GaCuNaBO$_4$ (space group I-4) by MS1 → volume 10 Å³ per atom
BN (space group Fmm2) by r2SCAN+rVV10 → length of lattice vector a 2.502 angstrom, c 4.327 angstrom, theoretical density 2.312 g/cm³, mean nearest-neighbour (NN) spacing 1.443 angstrom, mean interatomic distance between nitrogen and its 3 nearest neighbouring atoms 1.443 angstrom [observed: BN (phase not stated): density = 2.18 g/cm³ (polycrystal, pyrolytic BN, zero porosity)]
InBiS$_3$ (space group P2$_1$/m), biaxially strained by +1.6% in the (010) plane by DFT (PBEsol) → wavenumber of the lowest-lying optical phonon at the Brillouin zone centre (negative if imaginary) 41.20 cm-1, average ε$_∞$ 9.995, static refractive index n(0) averaged over directions 3.162
Ru$_2$SrO$_6$ (space group P-31m), biaxially strained by -1.5% in the (0001) plane by DFT (LDA) → E(ε) − E(0) 4.844 meV/atom, half-trace of the in-plane stress tensor (compression negative) -3.810 GPa
CdHg$_2$SeTe$_2$ (space group Imm2), at p = 3 GPa by hybrid DFT (HSE06) → volume 31 Å³ per atom
platinum (Pt), biaxially strained by -0.5% in the (110) plane by hybrid DFT (HSE06) → computed electronic band gap 0.0 eV [observed: unstrained Pt (Fm-3m): band gap = 0 eV (a metal, no gap)]
CdZn7Se2Te6 (space group Pmm2) by DFT (PBEsol) → computed electronic band gap 0.9 eV
GaPSiTe (space group P3m1) by r2SCAN+rVV10 → volume 25 Å³ per atom
NbPdSi (space group I4mm) by hybrid DFT (HSE06) → DOS near E$_F$ (about ±0.2 eV) 0.406 states/eV per atom, mean Fermi speed 4.658 10⁵ m/s
HfAg$_2$BaSe$_3$S (space group P1) by DFT (PBEsol) → formation enthalpy -1.0 eV per atom
Cs$_2$SeF$_4$Cl$_2$ (space group I4/m) by DFT (PBEsol) (remark: doubtful: the result may have an error that comes from the set-up or the analysis) → bulk modulus B$_0$ 3 GPa
B$_5$N$_4$As (space group I-4), at the lattice parameters of B$_5$N$_4$P by HSE12s → computed smallest valence-to-conduction band gap at the same k-point 4.652 eV
NiScLiSi (space group F-43m), biaxially strained by +1.2% in the (001) plane by DFT (r2SCAN) → E(ε) − E(0) 2.606 meV/atom, half-trace of the in-plane stress tensor (compression negative) 2.611 GPa
ZrSe$_5$ (space group Cmcm) by rVV10 (remark: without LO-TO splitting) → top zone-centre optical mode 283 cm-1
FeY$_2$KO$_6$ (space group R-3) by hybrid DFT (HSE06) → maximum atom-resolved spin moment 2.858 μ_B
RuNb$_2$ (space group P4/mmm) by AM05 → DOS near E$_F$ (about ±0.2 eV) 0.891 states/eV per atom